Calculated properties

Crystal, Space group, Case, Theory, Remark, Result, experimental value
Cu3In2Bi, Amm2, -, r2SCAN, -, volume 19.7 Å³ per atom, -
Mg₂SrUO₆, R-3, -, PBEsol, -, enthalpy of formation -2.92 eV per atom, -
Sr₂TcO₄, I4/mmm, -, r2SCAN+rVV10, -, reflectivity R(λ = 589 nm) 0.254 %; RI at 589 nm 1.039; absorption index k at 589 nm 0.095; RI at 193 nm 2.245; absorption index k at 193 nm 0.740, -
CaS₂, Pa-3, -, r2SCAN, -, theoretical lowest direct bandgap 3.011 eV, -
hexagonal SrNiO3, P63/mmc, at 9 GPa, HSE06, -, length of lattice vector a 5.247 angstrom; c 4.647 angstrom; mass density 5.825 g/cm³; mean distance to the closest neighbouring atom 1.993 angstrom; shortest Ni nearest-neighbour distance 1.835 angstrom; maximum distance from Ni to its first-shell neighbors 1.835 angstrom, "SrNiO3 (P63/mmc) at ambient pressure: a = 5.354, c = 4.856 Å (powder X-ray diffraction)"
Li₂PbSnS₂Se₂, P2, -, r2SCAN, -, volume 24.1 Å³ per atom, -
VFe₂Ni₃, P4/mmm, +2.4% (001) biaxial strain, PBEsol, -, volume 11.2 Å³ per atom, -
In3Ga3Sb5As, Pm, -, PET-MAD-S 1.6 (machine-learned potential), -, softest optical mode frequency at q = 0 (negative if unstable) 19.43 1/cm, -
KTl₂TaSe₄, I-42m, -, PBEsol, -, elastic constant C13 9.26 GPa; elastic constant C33 33.19 GPa; elastic constant C44 2.13 GPa; Poisson's ratio from the Hill-averaged bulk and shear moduli 0.380, -
TiSnO₄, P2₁2₁2₁, -, PBEsol, -, mass density 5.437 g/cm³; mean distance to the closest neighbouring atom 1.947 angstrom; length of lattice vector a 5.327 angstrom; b-axis length 5.584 angstrom; c 9.470 angstrom; avg. NN distance at the Sn site (6 neighbors) 2.056 angstrom, -
ScPtCuGa, F-43m, -, PBEsol, -, volume 15.1 Å³ per atom, -
CoPtNi2Si4, I4mm, -, optB88-vdW, -, DOS within ~0.2 eV of E_F 0.367 states/eV per atom, -
KTaF6, R-3m, -, r2SCAN, -, enthalpy of formation -3.44 eV per atom, -
Hg₃HfSe₂Br₆, P2₁/c, "[100], [010] shear strain component = +2.25%", r2SCAN, -, harmonic average of the effective mass of holes over crystal directions 1.686 m_0; energy difference ΔE with respect to the unstrained lattice 0.627 meV atom⁻¹; shear stress σ_s 0.286 GPa, -
Cs2LiVI6, P-3m1, -, optB86b-vdW, -, DOS within ~0.2 eV of E_F 0.704 states/eV per atom; spin polarization around the Fermi energy 100 %; largest local spin magnetic moment μ_spin 1.969 μ_B, -
CdGa4Sb4S, R3m, -, r2SCAN, -, harmonic average of the effective mass of holes over crystal directions 0.075 m_0, -
CsRbOsO₄, I-4, "I-4 site ordering, fraction of unlike pairs = 78%", r2SCAN, -, electron band mass 3.38 m_0, -
Sc₂Ni₆B, Fm-3m, "+2.4% [110] uniaxial strain, lateral dimensions fixed", HSE12s, -, theoretical band gap 0.00 eV, -
LaB₄C₄, P-6m2, "+2.4% (0001) biaxial strain, out-of-plane dimension fixed", PBEsol, -, DOS within ~0.2 eV of E_F 0.444 states/eV per atom; energy difference ΔE with respect to the unstrained lattice 23.56 meV atom⁻¹; average in-plane stress (tensile positive) 11.82 GPa, -
CuSnZn₂O₄, Imm2, P = 4 GPa, LDA, -, volume 12.3 Å³ per atom, -
La2ScInO6, P21/c, at 6 GPa, r2SCAN, doubtful, electron band mass 0.86 m_0, -
LaBiO₃, C2/m, -, mBJ, -, harmonic average of the effective mass of holes over crystal directions 2.683 m_0, -
CsUF6, R-3, -, SevenNet-0 (machine-learned potential), -, volume 20.9 Å³ per atom, volume = 19.58 Å³/atom (diffraction)
AgGa6Sn, P4/mmm, -, PET-MAD-S 1.6 (machine-learned potential), -, bulk modulus B 56 GPa, -